Er2Ti2O7 (Fd-3m): calculated and measured properties

Density
- calculated, HSE06: 7.18 g/cm³
- calculated, r²SCAN+rVV10: 7.19 g/cm³
- calculated, r2SCAN: 7.14 g/cm³
- calculated, r²SCANh: 7.2 g/cm³
- calculated, r²SCAN+U: 7.13 g/cm³
- expt.: 7000 kg/m³, or 7 g/cm³

Bulk modulus
- calculated, r2SCAN: 211 GPa
- calculated, r²SCAN+U: 210 GPa
- expt.: 220 GPa (cubic pyrochlore, powder, high-pressure XRD equation of state)